Simulation summary

Q: What does DFT-PBEsol give for Be8Hf3Zr [Fmmm]?
A: The cell volume per atom is 13.0 Å³ per atom.

Q: What does DFT-r2SCAN give for Sr4Ni4Sn7Si [Cm]?
A: The cell volume per atom is 23.6 Å³ per atom.

Q: What does CHGNet 0.3.0 (machine-learned potential) give for ZnCdO2 [Cm]?
A: The cell volume per atom is 14.5 Å³ per atom.

Q: What does r2SCAN+rVV10 give for CoBr2 [P-3m1]?
A: The cell volume per atom is 24.3 Å³ per atom.

Q: What does DFT-PBEsol give for Co3Ni3Cu10 [Cmmm]?
A: The cell volume per atom is 11.0 Å³ per atom.

Q: What does MACE-MPA-0 (machine-learned potential) give for D019 MoCo3 [P63/mmc]?
A: The cell volume per atom is 11.6 Å³ per atom.
As measured, it has a volume of 11.69 Å³/atom (diffraction).

Q: What does DFT-PBEsol give for Y3Sc3P2As3Sb [Cm]?
A: The cell volume per atom is 22.0 Å³ per atom.

Q: What does DFT-r2SCAN give for Sn5SiGe8 [Cm]?
A: The cell volume per atom is 26.7 Å³ per atom.

Q: What does DFT-HSE06 give for Pd8In [I4/mmm]?
A: The cell volume per atom is 15.4 Å³ per atom.

Task: estimate the r2SCAN+D3(BJ)-ATM+SOC result for Cu2Sb2S5 [C2/m].
Answer: cell volume per atom 21.7 Å³ per atom

Task: estimate the DFT-r2SCAN result for PdAu2Sn4 [C2/m].
Answer: cell volume per atom 23.0 Å³ per atom

Q: What does DFT-PBEsol give for YCuO3 [Pbcm]?
A: The cell volume per atom is 11.9 Å³ per atom.

Task: estimate the DFT-r2SCAN result for SrRuGa [P4/nmm].
Answer: cell volume per atom 23.8 Å³ per atom

Q: What does DFT-PBEsol give for Zr2Nb [P4/nmm]?
A: The cell volume per atom is 20.6 Å³ per atom.

Q: What does rVV10 give for TiS2I2 [C2/m]?
A: The cell volume per atom is 29.1 Å³ per atom.

Task: estimate the DFT-r2SCAN result for BeCd4S2Te3 [Cm].
Answer: cell volume per atom 28.6 Å³ per atom

Task: estimate the PET-OMat-S (machine-learned potential) result for RuAsSe [P21].
Answer: cell volume per atom 18.1 Å³ per atom

Q: What does DFT-r2SCAN give for IrB3 [P63/mmc]?
A: The cell volume per atom is 8.5 Å³ per atom.

Q: What does DFT-PBEsol give for Ga4SiGeTe2 [I-4]?
A: The cell volume per atom is 26.1 Å³ per atom.

Task: estimate the PET-MAD-S 1.6 (machine-learned potential) result for Cu2ZnSnS4 [I-42m].
Answer: cell volume per atom 19.9 Å³ per atom
As measured, Cu2ZnSnS4 (I-4) has a volume of 20.02 Å³/atom (293 K, diffraction).

Q: What does DFT-PBEsol give for KNa3Ag2SbBi [Pm]?
A: The cell volume per atom is 28.2 Å³ per atom.

Q: What does PET-MAD-S 1.6+D3(BJ) (machine-learned potential) give for AsSe2 [C2/m]?
A: The cell volume per atom is 25.6 Å³ per atom.

Task: estimate the PET-OMat-S (machine-learned potential) result for CrCo3S4 [P-43m].
Answer: cell volume per atom 17.0 Å³ per atom

Task: estimate the r2SCAN+rVV10 result for KAsF6 [C2/m].
Answer: cell volume per atom 14.3 Å³ per atom
Experimentally, KAsF6 (R-3) has a volume of 14.17 Å³/atom (291 K, diffraction).